Simulation summary

Within DFT-r2SCAN, tetragonal Heusler Rh$_{2}$FeSn is found to have a D$_{calc}$ of 10.57 g/cm³, a formation energy ΔE$_{cp}$ relative to the most competing phases of -22 meV atom⁻¹, a cohesive energy per atom of 5.09 eV/atom and a Fermi-level density of states of 0.26 per eV per atom.
Within DFT-r2SCAN, CuGePSe in R3m is found to have an atomic volume of 20 Å³ per atom.
Measurements on AlBO3 (R-3c) find a bulk modulus of 207.2 GPa (synchrotron powder XRD in a diamond anvil cell at room temperature). calcite-type AlBO$_{3}$ was studied in a learned potential, Reuss's bound at 300 K, on a structure that the potential relaxed and DFT didn't, where its K$_{R}$ (300 K, MLIP) equals 218.2 GPa.
When Hf2S (P63/mmc) is measured, the density is 11 g/cm³ (x-ray). Hf$_{2}$S in P6$_{3}$/mmc was studied in DFT-r2SCAN, where its D$_{calc}$ equals 11.13 g/cm³, its formation energy ΔE$_{cp}$ relative to the most competing phases equals -43 meV atom⁻¹ and its Fermi-level density of states equals 0.37 per eV per atom.